First-principles data

With GGA-PBEsol, we obtain for FeN2 (Pnnm) (on the lattice of RuN2) a lowest zone-center optical phonon frequency (negative if imaginary) of 120.0 cm⁻¹. Calculations on spinel ZnGa2O4 (Fd-3m) (at 3 GPa) with GGA-PBEsol yield a lowest zone-center optical phonon frequency (negative if imaginary) of 127.0 cm⁻¹, an average κ_L at 300 K of 25.89 W m-1 K-1 and a directionally averaged lattice thermal conductivity at 300 K without isotope scattering of 26.32 W m-1 K-1. Experiment gives ZnGa2O4 (Fd-3m) at ambient pressure a thermal conductivity of 19.46 W/(m K) (polycrystal, 295 K). Calculations on α-BeO with r²SCAN yield a lowest zone-center optical phonon frequency (negative if imaginary) of 340.1 cm⁻¹, a mean clamped-ion dielectric constant of 2.948, a directionally averaged long-wavelength refractive index of 1.717 and a birefringence Δn (n_e − n_o) of 0.016. Experimentally, BeO (P63mc) has an electronic permittivity of 3 (optical dielectric constant), a refractive index of 1.719 (bromellite (wurtzite type), at 589 nm) and a size of the birefringence of 0.014 (single crystal). Calculations on Rh5Ag2 (I4/mmm) (uniaxial strain ε = +3% along [001]) with r²SCAN yield a lowest zone-center optical phonon frequency (negative if imaginary) of 58.19 cm⁻¹.